- RuLaBa2O6 (P-1), +0.5% biaxial strain in the (100) plane: TPSSh (remark: not the ground state) computed Eg 1.47 eV
- α-trisilicon tetranitride (P31c), +4.5% biaxial strain in the (11-20) plane, other dimensions held: GFN1-xTB (tight binding) computed smallest valence-to-conduction band gap at the same k-point 4.355 eV [experimental value: unstrained Si3N4 (P31c): optical gap = 5.6 eV (powder, diffuse reflectance edge)]
- Cu3SrSi2 (P6/mmm): revTPSS enthalpy of formation -0.17 eV per atom
- ZnPdSrBa (R3m), on the lattice of BaSrPdAl: rev-vdW-DF2 density of states N(E) averaged over approximately EF ± 0.2 eV 0.719 states/eV per atom
- AlCuNiIr (F-43m): PET-OMat-S (machine-learned potential) (remark: without LO-TO splitting) ω_max(Γ) 310 cm⁻¹
- ZrTa2N (P4/nmm): WC density of states N(E) averaged over approximately EF ± 0.2 eV 0.655 states/eV per atom
- ordered Si0.75Ge0.25O2 (Cc): CAM-B3LYP+SOC (remark: doubtful: it includes the strain energy of another functional's geometry) enthalpy of mixing ΔH_mix from the C2/c end members SiO2 and GeO2 4.167 meV atom⁻¹
- rock-salt magnesium selenide, -3% uniaxial strain along [111]: PBEsol+D3 total energy per atom referenced to zero strain 6.433 meV atom⁻¹, σ (uniaxial, tension positive) -3.319 GPa
- Zn3BeS4 (P-43m), +0.8% uniaxial strain along [001]: r²SCAN density 3.797 g/cm3, average nearest-neighbor distance ⟨dNN⟩ 2.215 Å, shortest S–neighbor distance in the first coordination shell 2.148 Å, longest S bond length in the first coordination shell 2.327 Å, avg. transverse strain εT -0.281 %
- beta-Sn (I41/amd), -2.4% uniaxial strain along [100]: GGA-PBEsol cell volume per atom 26.9 A^3/atom [experimental value: unstrained Sn (I41/amd): volume = 27.06 Å³/atom (298 K, diffraction)]
- CaTlSbBr2Cl4 (C2): ωB97X computed Eg 7.84 eV
- AlCu2Au (Pmmm), on the lattice of AuCu2Zn: MN15-L density of states N(E) averaged over approximately EF ± 0.2 eV 0.274 states/eV per atom, average vF 10.47 10⁵ m/s
- ordered Ta0.6Nb0.4 (I4/mmm): GGA-PBEsol (remark: without LO-TO splitting) ω_max(Γ) 196 cm⁻¹
- GaTaZrC (P-3m1): MACE-MPA-0 (machine-learned potential) softest optical mode frequency at q = 0 (negative if unstable) 63.15 cm⁻¹
- Ni3Ti4 (P6/mmm): PET-OMat-S (machine-learned potential) Hill shear modulus 61.09 GPa, VRH-averaged elastic modulus E 159.9 GPa, elastic constant C11 254.5 GPa, elastic constant C12 81.97 GPa, elastic constant C13 89.73 GPa, elastic constant C33 222.8 GPa
- Hf3ZrGe4Sb4 (I4mm), at 4 GPa: GGA-PBEsol (remark: without LO-TO splitting) ω_max(Γ) 240 cm⁻¹
- CaSe2 (Cmcm): HSE cell volume per atom 27.1 A^3/atom
- barium aluminum niobate (Fm-3m), +3% uniaxial strain along [111], other dimensions held: LDA computed Eg 2.89 eV
- SnAu2MgSSe3 (Cm): PET-OMat-S (machine-learned potential) softest optical mode frequency at q = 0 (negative if unstable) -28.70 cm⁻¹
- SnGa2MgN4 (I-42m): HSE12s computed Eg 2.70 eV
- Sr3AsCl3 (Pm-3m): HSE computed Eg 2.46 eV
- Cd2SnS3 (P-3m1), on the lattice of Pb2SnS3: GGA-PBEsol (remark: doubtful: the gap is so narrow that the bands may be inverted) harmonic average of the effective mass of holes over crystal directions 0.559 m₀
- Ga6CuZn2Ti3 (C2/m): PET-OMat-S (machine-learned potential) speed of sound (shear waves, polycrystal) 2.957 km s⁻¹, Debye temperature ΘD from the average sound velocity 395.5 K
- Ga2Ir2Sc (I4/mmm), on the lattice of LaIr2Ga2: PBEsol+U+SOC density of states N(E) averaged over approximately EF ± 0.2 eV 0.581 states/eV per atom
- nickel orthogermanate (Fd-3m), at 4 GPa: HSE cell volume per atom 9.8 A^3/atom
- Ag5CuHf6 (Cmm2): PET-MAD-S 1.6 (machine-learned potential) enthalpy of formation -0.10 eV per atom
- Ca3AsIBr2 (P4/mmm): WC computed smallest valence-to-conduction band gap at the same k-point 1.364 eV
- Rb2SCl6 (Fm-3m), on the lattice of Rb2SeCl6: HSE computed Eg 2.95 eV
- AgAuPtY (I-4m2): LDA density of states N(E) averaged over approximately EF ± 0.2 eV 0.327 states/eV per atom, average vF 6.097 10⁵ m/s
- tetragonal lead titanium oxide, +1% uniaxial strain along [100]: mBEEF cell volume per atom 14.0 A^3/atom [experimental value: unstrained PbTiO3 (P4mm): volume = 12.63 Å³/atom (diffraction)]
- W2Ca3P6 (I4/mmm): GGA-PBEsol enthalpy of formation -0.52 eV per atom
- TaKSe2 (P-6m2): TASK harmonic average of the effective mass of holes over crystal directions 0.721 m₀